Formula  Space group  Functional  Volume [Å³ per atom]  observed
B3P2As  I-4m2, #119  GFN1-xTB (tight binding)  12.3  -
Al2TeSe  R3m, #160  PET-MAD-S 1.6+D3(BJ) (machine-learned potential)  28.1  -
Li4C2PN3  Amm2, #38  PBEsol  14.4  -
GeC3Si12  R3, #146  PET-MAD-S 1.6 (machine-learned potential)  14.7  -
PbCdSe2  R-3m  PBEsol  25.1  -
germanium  -  PET-OMAD-S (machine-learned potential)  22.8  volume = 22.64 Å³/atom (298 K, diffraction)
Fe2MoNi2  C2/m  PBE  12.2  -
Ga3PAs2  I-4m2  PBEsol+D3  21.8  -
Ag3Cd  Pm-3m, #221  r²SCAN  18.0  -
TiZrCS  R3m, #160  PET-MAD-S 1.6 (machine-learned potential)  14.1  -
VNbTa2N4  Amm2, #38  r²SCAN  10.3  -
Sc2Ge2S5  P-3m1, #164  rev-vdW-DF2  20.7  -
indium(III) antimonide  -  PBE  37.0  volume = 33.85 Å³/atom (diffraction)
Si7Ge  P-43m, #215  GFN1-xTB (tight binding)  22.3  -
AlB3N2P2  P21/m, #11  GFN1-xTB (tight binding)  13.0  -
VCo3N  P4/mmm  MACE-MPA-0 (machine-learned potential)  10.3  -